Simulation summary

At the RPBE level, Rb2Pt3S4 in Fmmm (remark: doubtful) shows an electron band mass of 1.05 m₀.
According to PET-OMat-S (machine-learned potential), Hf2ZrVTiN5 in Imm2 has a formation energy from the elements of -1.62 eV per atom.
At the HSE03 level, a sheet of FeCl3 (remark: not the ground state) shows an EA of 6.00 eV.
At the HSE06@PBE level, a thin (11-20)-oriented layer of GaAl2Sb3 (slab thickness ca. 9 Å, Miller indices {110} in the underlying cubic lattice, As substitution at the outermost Sb positions) shows a theoretical minimum vertical band gap of 1.417 eV.
According to r²SCAN, a (001)-oriented surface of indium(I) iodide in Cmcm (film thickness 7.0 Å) has a mean nearest-neighbour (NN) spacing of 3.158 Å, a slab thickness d between the centres of the outermost atoms of 4.655 Å and a minimum interatomic distance of 3.108 Å.
Measurements on Ga (Cmce) find a mean surface energy of 0.77 J/m² (293 K). According to r2SCAN+D3(BJ), a (010)-oriented surface of gallium-I (film thickness 15.3 Å) (remark: doubtful: it includes the strain energy of another functional's geometry) has a surface formation energy of 1.34 J m⁻².
At the GGA-PBE level, Ti3Sn in Cmcm shows a formation energy from the elements of -0.30 eV per atom.
According to GGA-PBE, a (11-20)-oriented surface of WC-type tungsten mononitride (film thickness 7.2 Å) has a surface formation energy of 1.77 J m⁻².
Experimentally, AgGaSSe (alloy, I-42d) has a band gap of 2.33 eV (nanostructure, UV-vis absorption edge extrapolation). At the HSE06@PBE level, AgGaSSe in Cc shows a theoretical minimum vertical band gap of 1.607 eV.
At the PET-OMat-S (machine-learned potential) level, the neutral V_Si defect in α-quartz silica (27-atom simulation cell, Si-rich chemical potentials) shows an E_f of 15.92 eV.
According to r²SCAN, a (001)-oriented surface of TiMoSi4 in P2/c (film thickness 5.9 Å) has an electron work function of 4.83 eV.
At the WC level, a sheet of V2ClF2Br3 shows a magnetization M of 0.50 μ_B/atom.
At the r²SCAN level, a neutral Ru vacancy in BaCuRuAs2 in I-4m2 (25-atom cell) shows a DOS near EF (about ±0.4 eV) of 0.664 states/eV per atom.
According to rev-vdW-DF2, the neutral Re_Mo defect (site 1 of 3) in Mo3ReS7Te in P3m1 (36-atom supercell, referenced to the pure elements) (remark: doubtful: it includes the strain energy of another functional's geometry) has an E_f of 1.77 eV.
According to r²SCAN, a (100)-oriented surface of RhNiAs in P4/nmm (film thickness 8.9 Å) has an electron work function of 4.92 eV.
At the GGA-PBE level, SnAl2GeO6 in R3 shows a reciprocal of the direction-averaged inverse hole effective mass of 1.696 m₀.
In the lab, Si (Fd-3m) shows a volume of 20.02 Å³/atom (300 K, diffraction). At the r²SCAN level, open-framework silicon (Si24) shows a V/N of 21.7 Å3/atom.
At the GGA-PBEsol level, LaAsTe in Pnma (remark: doubtful: the gap is so narrow that the bands may be crossed or inverted) shows a theoretical energy band gap of 0.06 eV.
At the LDA level, a 2D slab of silicon disulfide in P21/c (2-layer slab) shows a reciprocal of the direction-averaged inverse hole effective mass of 1.139 m₀.
Experiment gives ZnO (P63mc) an ionisation energy of 7.47 eV (valence band maximum relative to vacuum). According to WC, the (001) surface of rock-salt ZnO in Fm-3m (12.8 Å film) has a VBM depth below vacuum of 5.19 eV.
According to PBE+D3(BJ), a 2D slab of TaWSe4 in C2/m (1-layer) has a cleavage energy of 0.60 J m⁻².
According to GGA-PBEsol, CsKS3 in Cmc21 has a reciprocal of the direction-averaged inverse hole effective mass of 3.078 m₀, a G_VRH of 8.95 GPa, a Young's modulus (Voigt–Reuss–Hill average) of 22.75 GPa, a highest Γ-point phonon frequency of the simulation cell of 463.5 1/cm, a polycrystalline Poisson's ratio ν (Hill average) of 0.271 and an aggregate compressional wave velocity VP of 3.074 km/s.
At the GGA-PBEsol level, the neutral V_N defect (site 5 of 5) in Hf2Ti2NbN5 in Imm2 (50-atom supercell, referenced to the pure elements) shows an E_f of 2.54 eV.
According to GGA-PBEsol, ScGa2AlO6 in R3 has an electron band mass of 0.37 m₀.
At the GGA-PBEsol level, a 2D slab of HfTiS2Se2 in P2/m (3-layer slab) (remark: doubtful) shows a DOS near EF (about ±0.2 eV) of 0.120 states/eV per atom.
At the MACE-MPA-0 (machine-learned potential) level, the neutral V_O defect (site 3 of 4) in lithium orthosilicate in P-1 (54-atom supercell, referenced to the pure elements) shows an E_f of 6.22 eV.
According to SCAN, a sheet of MgGe3O4 (remark: doubtful) has an EA of 3.09 eV.
At the LDA level, a 2D slab of Sb2Se2Te in R3m (3-layer slab) (remark: doubtful) shows a VBM depth below vacuum of 5.52 eV.
According to r²SCAN, a (10-10)-oriented surface of Cd6S3TeSe2 in P31m (film thickness 13.0 Å) has an EA of 4.29 eV.
According to GGA-PBEsol, a (100)-oriented surface of SiGe in Iba2 (6.8 Å thick hydrogen-passivated film) has an EA of 3.71 eV.
According to GGA-PBEsol, a (10-10)-oriented surface of Zr2NbN3 in P-3m1 (film thickness 8.3 Å) has a DOS near EF (about ±0.2 eV) of 0.558 states/eV per atom.
At the vdW-DF-cx level, a (11-20)-oriented surface of Hf5Zr in P-6m2 (film thickness 9.5 Å) (remark: doubtful: it includes the strain energy of another functional's geometry) shows a surface formation energy of 2.23 J m⁻².